First-principles data

B1 ScN, +1% biaxial strain in the (001) plane by SevenNet-l3i5 (machine-learned potential) (remark: without LO-TO splitting) -> top optical phonon 316 cm-1; vs measured: ScN (Fm-3m): highest zone-centre phonon = 340.7 cm⁻¹ (film, spectroscopic ellipsometry)
orthorhombic TiGeO4 [Cmmm, #65], -0.8% biaxial strain in the (001) plane by DFT (PBE) -> theoretical band gap 1.19 eV
orthorhombic NaY2CuS4 [Cmcm, #63] by DFT (PBEsol) -> longest distance from Y to its first shell of neighbours 2.741 Å
orthorhombic SnGe2N4 [Imma, #74] by PET-MAD-S 1.6 (machine-learned potential) -> volume 11.0 Å³/atom
cubic MgCr2S4 [Fd-3m, #227] by DFT (PBEsol) (remark: without LO-TO splitting) -> top optical phonon 381 cm-1
SrTi2ZrO6 [P4/mmm] by DFT (PBEsol) -> density of states within about 0.2 eV of the Fermi level 0.482 states/eV per atom
trigonal Se [P3_221, #154], -1.5% uniaxial strain along [1-100] by PBE+D3(BJ) -> lowest optical phonon at the zone centre (negative if imaginary) 126.5 cm⁻¹
Te [C2/m] by DFT (r2SCAN) -> volume 32.7 Å³/atom; vs measured: Te (P3121): volume = 33.94 Å³/atom (diffraction)
orthorhombic ordered Ba0.5Sr0.5ZrO3 [Amm2, #38], +0.5% biaxial strain in the (001) plane by DFT (PBEsol) -> mean electron mass 0.51 m_e
h-MgO [P63/mmc], at 16 GPa by PBE0@PBE -> theoretical smallest direct gap 6.293 eV; vs measured: MgO (Fm-3m) at ambient pressure: band gap = 7.8 eV (direct)
orthorhombic ordered Ba0.5Sr0.5RuO3 [Amm2, #38], +0.5% uniaxial strain along [001] by MACE-MPA-0 (machine-learned potential) -> volume 13.2 Å³/atom
tetragonal YNi2P2 [I4/mmm, #139] by DFT (r2SCAN) -> density of states within about 0.2 eV of the Fermi level 0.283 states/eV per atom
In2SeS, sheet by DFT (PBEsol) -> energy of formation -0.50 eV/atom
In4C2Ge [R3m] by r2SCAN+rVV10 (remark: doubtful: the k-mesh, or the interpolation on it, may be too coarse) -> density of states within about 0.2 eV of the Fermi level 0.268 states/eV per atom
YBa2Cu3O7 [Pmmm], +2% uniaxial strain along [100], other dimensions held by PET-MAD-S 1.6 (machine-learned potential) -> energy relative to the unstrained cell 3.928 meV/atom, uniaxial stress, positive in tension 4.585 GPa
orthorhombic Ti2NbVO8 [Cmm2, #35], at 3 GPa by DFT (r2SCAN) -> theoretical band gap 0.00 eV